Q: What does MACE-MPA-0 (machine-learned potential) give for Mg₂GeSiN₄ [Pc, monoclinic]?
A: The incompressibility is 156 GPa.

Task: estimate the PBE result for ferrite (Fe) (remark: doubtful).
Answer: incompressibility 191 GPa
Measurements on it find a bulk modulus of 168 GPa.

Q: What does r2SCAN give for PdSe [P4₂/mmc, tetragonal]?
A: The incompressibility is 90 GPa.

Q: What does PET-MAD-S 1.6 (machine-learned potential) give for B1 SiC?
A: The incompressibility is 252 GPa.
In the lab, SiC (phase not stated) shows a bulk modulus of 227 GPa.

Q: What does PET-OMat-S (machine-learned potential) give for GeSi₂C₃ [I-4m2, tetragonal] (with the lattice vectors of PbSi₂C₃)?
A: The incompressibility is 96 GPa.

Q: What does PBE give for Al₃As₂Sb [P3m1, trigonal]?
A: The incompressibility is 59 GPa.

Task: estimate the PET-OMat-S (machine-learned potential) result for MgCu₂SnTe₄ [I-4, tetragonal].
Answer: incompressibility 42 GPa

Q: What does r2SCAN give for NbAs [I41md] (on the lattice of NbP)?
A: The incompressibility is 257 GPa.
Experiment gives NbAs (tetragonal, I41md) a bulk modulus of 180 GPa (high-pressure XRD).

Q: What does PET-OMat-S (machine-learned potential) give for Au₂O₃ [Fdd2, orthorhombic]?
A: The incompressibility is 80 GPa.

Q: What does PET-OMat-S (machine-learned potential) give for CsCl-type ErZn (remark: not the ground state)?
A: The incompressibility is 60 GPa.

Q: What does r2SCAN give for PtAg2 [Fm-3m] (remark: doubtful: differences from other cells or methods may come from unequal k-meshes, smearings or other settings)?
A: The incompressibility is 106 GPa.

Task: estimate the SevenNet-l3i5 (machine-learned potential) result for Hf3Co3GeSi2 [P-6].
Answer: incompressibility 177 GPa

Q: What does SevenNet-l3i5 (machine-learned potential) give for ZrO₂ [C2/m, monoclinic]?
A: The incompressibility is 155 GPa.
Experimentally, ZrO2 (phase not stated) has a bulk modulus of 212 GPa.

Q: What does SevenNet-0 (machine-learned potential) give for Hf₂ZrN₂ [R3m, rhombohedral]?
A: The incompressibility is 177 GPa.

Q: What does PBEsol give for TiNi₃ [Pm-3m, cubic] (with the lattice vectors of TiPt₃)?
A: The incompressibility is 42 GPa.

Task: estimate the PBE+D3 result for wurtzite InSb.
Answer: incompressibility 42 GPa
Measurements on InSb (F-43m) find a bulk modulus of 46.9 GPa (298 K, adiabatic).

Q: What does MACE-MPA-0 (machine-learned potential) give for Mg₂CdZnO₄ [Cm, monoclinic]?
A: The incompressibility is 146 GPa.

Q: What does PBEsol give for B2AsSb [P-4m2]?
A: The incompressibility is 121 GPa.

Q: What does PET-OMat-S (machine-learned potential) give for Ni₃Ag₂Cu [P3m1, trigonal]?
A: The incompressibility is 139 GPa.

Task: estimate the PBE result for ordered Cd₀.₈Hg₀.₂S [I-4, tetragonal].
Answer: incompressibility 53 GPa

Task: estimate the MACE-MPA-0 (machine-learned potential) result for InCuSnBi [P3m1, trigonal].
Answer: incompressibility 37 GPa

Q: What does PBEsol give for B2 YAu [Pm-3m, cubic] (with the lattice vectors of YZn)?
A: The incompressibility is 107 GPa.

Task: estimate the MACE-MPA-0 (machine-learned potential) result for Fe₃Ag₃Ga₂ [Pmmm, orthorhombic].
Answer: incompressibility 103 GPa

Task: estimate the MACE-MPA-0 (machine-learned potential) result for Sr₂ScNbO₆ [Amm2, orthorhombic].
Answer: incompressibility 123 GPa